Simulation summary

We ran PET-OMat-S (machine-learned potential) on CoPdPt2Si4 (Pm, monoclinic) (remark: without LO-TO splitting) and found that its highest optical phonon frequency at Γ is 434 cm^-1.

We ran SevenNet-0+D3(BJ) (machine-learned potential) on BC2N (Pmm2, orthorhombic) (remark: without LO-TO splitting) and found that its highest optical phonon frequency at Γ is 1117 cm^-1.

We ran r²SCAN+rVV10 on ordered Sn0.5Ge0.5O (P4/nmm, tetragonal) (+4.5% biaxial strain parallel to (001), zero out-of-plane strain) (remark: without LO-TO splitting) and found that its highest optical phonon frequency at Γ is 509 cm^-1.

When TiSnMg2O6 (P4mm, tetragonal) is calculated with DFT (PBE) (remark: without LO-TO splitting), the highest optical phonon frequency at Γ is 827 cm^-1.

We ran PET-OMat-S (machine-learned potential) on Hf3P4 (I-43d, cubic) (remark: without LO-TO splitting) and found that its highest optical phonon frequency at Γ is 320 cm^-1.

We ran EAM (force field) on Ni4Pd2PtFe (P4mm, tetragonal) (remark: without LO-TO splitting) and found that its highest optical phonon frequency at Γ is 283 cm^-1.

When ordered TiSi0.5Ge0.5 (Pmmm, orthorhombic) is calculated with DFT (LDA) (remark: without LO-TO splitting), the highest optical phonon frequency at Γ is 375 cm^-1.

We ran DFT (PBE) on TaW2 (Fmmm) (+0.75% biaxial strain in the (001) plane) (remark: without LO-TO splitting) and found that its highest optical phonon frequency at Γ is 188 cm^-1.

When ordered Mg0.25Zn0.75O (Pmm2, orthorhombic) is calculated with DFT (PBE) (remark: without LO-TO splitting), the highest optical phonon frequency at Γ is 533 cm^-1.

We ran PET-OMat-S (machine-learned potential) on Ag2Cs2Br5I (Fmm2, orthorhombic) (remark: without LO-TO splitting) and found that its highest optical phonon frequency at Γ is 210 cm^-1.

When CdMgNF (P3m1, trigonal) is calculated with DFT (PBE) (remark: without LO-TO splitting), the highest optical phonon frequency at Γ is 534 cm^-1.

When Na4SSe (P4/mmm) (+2% biaxial strain in the (001) plane, other dimensions held) is calculated with DFT (PBEsol) (remark: without LO-TO splitting), the highest optical phonon frequency at Γ is 236 cm^-1.

When NaMgP (P63mc) is calculated with DFT (LDA) (remark: without LO-TO splitting), the highest optical phonon frequency at Γ is 374 cm^-1.

We ran PET-MAD-S 1.6 (machine-learned potential) on ZnLu6GeC2 (P4/mmm, tetragonal) (remark: without LO-TO splitting) and found that its highest optical phonon frequency at Γ is 561 cm^-1.

We ran rev-vdW-DF2 on TaAs (I41md) (+1.6% biaxial strain in the (001) plane) (remark: without LO-TO splitting) and found that its highest optical phonon frequency at Γ is 250 cm^-1. Experimentally, unstrained TaAs (non-centrosymmetric body-centred tetragonal, I41md) has a highest zone-centre phonon of 260.9 cm⁻¹ (single crystal, 300 K, polarized Raman scattering).

When LiOH (P4/nmm, tetragonal) (under uniaxial strain of -2.4% in the [110] direction) is calculated with PBEsol+D3(BJ)-ATM (remark: without LO-TO splitting), the highest optical phonon frequency at Γ is 3735 cm^-1. Experimentally, unstrained LiOH (P4/nmm) has a highest zone-centre phonon of 3678 cm⁻¹ (powder, infrared absorption).